First-principles data

When Ta2Nb2FePt (space group Cmmm) (2 + 2 superlattice) is calculated with PBEsol, the DOS within ~0.4 eV of EF is 1.036 states/eV per atom, the Voigt–Reuss–Hill shear modulus is 65.55 GPa, the Young's modulus (Voigt–Reuss–Hill average) is 179.6 GPa, the isotropic Poisson ratio (VRH) is 0.370, the polycrystalline longitudinal elastic wave velocity vl is 4.840 km s⁻¹ and the transverse wave speed cT in a polycrystalline solid is 2.196 km s⁻¹. We ran MS-PBEl on Hf2 Se1 Te1 (space group Pmc21) (remark: doubtful: it includes the strain energy of another functional's geometry) and found that its E_form is -0.82 eV/atom. When an ultrathin sheet of Pb1 Se1 Te1 Zn1 (two layers, parallel, Se over Zn) is calculated with r2SCAN+D3(BJ) (remark: doubtful), the IP is 5.58 eV. When Co1 Cr3 Nb1 Ta1 (space group P2/m) (1 + 1 superlattice) is calculated with AM05 (remark: doubtful: it includes the strain energy of another functional's geometry), the E_form is -0.10 eV/atom. We ran PBEsol on Hf4 In1 (space group Immm) and found that its E_form is -0.09 eV/atom. We ran TASK on Ag1 Bi2 Hg1 Sr2 (space group P3m1) (1 + 1 superlattice) and found that its DOS within ~0.4 eV of EF is 0.342 states/eV per atom. We ran r2SCAN on Ge1 S1 Sn1 Te1 (space group R3m) and found that its me* is 0.23 m_e. We ran PBEsol on Mo1 N2 Ti1 V2 (space group Imm2) and found that its cell volume per atom is 11.1 Å³/atom. When matlockite-type BaFI (space group P4/nmm) is calculated with LDA (remark: doubtful), the direction-averaged hole mass mh (harmonic mean) is 0.805 m_e. We ran rSCAN on IrPb2 (space group Fm-3m) and found that its E_form is 0.05 eV/atom. When an ultrathin sheet of At2 Sn1 is calculated with r2SCAN (remark: doubtful: it includes the strain energy of another functional's geometry), the E_form is -0.65 eV/atom. When As1 Ca2 P1 Sn2 (space group P4mm) is calculated with LDA, the c33 is 112.7 GPa, the c44 is 24.61 GPa, the isotropic Poisson ratio (VRH) is 0.251, the polycrystalline longitudinal elastic wave velocity vl is 4.445 km s⁻¹, the transverse wave speed cT in a polycrystalline solid is 2.563 km s⁻¹ and the Debye temperature from elastic constants is 290.3 K. When RuAl2 (space group Pnma) is calculated with HSE12, the cell volume per atom is 13.7 Å³/atom. We ran SG4 on Ge2 Ni1 (space group Pnnm) and found that its DOS within ~0.4 eV of EF is 0.379 states/eV per atom. We ran SevenNet-0 (machine-learned potential) on Ca1 Ge2 Ir1 Pt1 (space group P4/nmm) and found that its c44 is 17.08 GPa, its highest Gamma-point phonon wavenumber of the calculated cell is 237.2 cm^-1, its isotropic Poisson ratio (VRH) is 0.424, its polycrystalline longitudinal elastic wave velocity vl is 3.738 km s⁻¹, its transverse wave speed cT in a polycrystalline solid is 1.361 km s⁻¹ and its Debye temperature from elastic constants is 173.1 K. When Al3 Co2 Pt3 Rh4 (space group Cmmm) (1 + 1 superlattice) is calculated with PBEsol, the average distance from Pt to its 8 nearest neighbors is 2.709 Å. When Ta1 Te2 (space group P-6m2) is calculated with r2SCAN+D3(BJ), the volumetric mass density is 8.952 g/cc, the nearest-neighbor distance averaged over all atoms is 2.790 Å, the lattice parameter a is 3.686 Å, the c-axis length is 27.50 Å and the average distance from Ta to its 6 nearest neighbors is 2.791 Å. When Ta1 Te2 (C2/m) is measured, the density is 9.4 g/cm³. When CuAl2-type AgIn2 is calculated with PBEsol, the cell volume per atom is 21.8 Å³/atom. As measured, it has a volume of 22.17 Å³/atom (diffraction). When Fe1 Hf2 Ir1 (space group Fm-3m) is calculated with LAK, the net magnetic moment μ is 0.24 μ_B/atom. We ran PET-OMat-S (machine-learned potential) on B2 Co3 Sc1 (space group P6/mmm) and found that its E_form is -0.54 eV/atom. When Cu1 Ga1 Hg2 Se4 (space group I-42m) is calculated with r2SCAN, the cell volume per atom is 25.5 Å³/atom. When Hf1 O6 Sn1 Zn2 (space group R3) (2 + 2 superlattice) is calculated with SevenNet-0+D3(BJ) (machine-learned potential), the cell volume per atom is 11.6 Å³/atom. We ran HSE06 on Al1 Ga1 In2 Ta2 Zr2 (space group P4mm) (2 + 2 superlattice) and found that its calculated electronic band gap is 0.00 eV. When CsCl-type RhIn (space group Pm-3m) is calculated with r2SCAN+rVV10, the cell volume per atom is 16.4 Å³/atom. Experimentally, it has a volume of 16.32 Å³/atom (diffraction).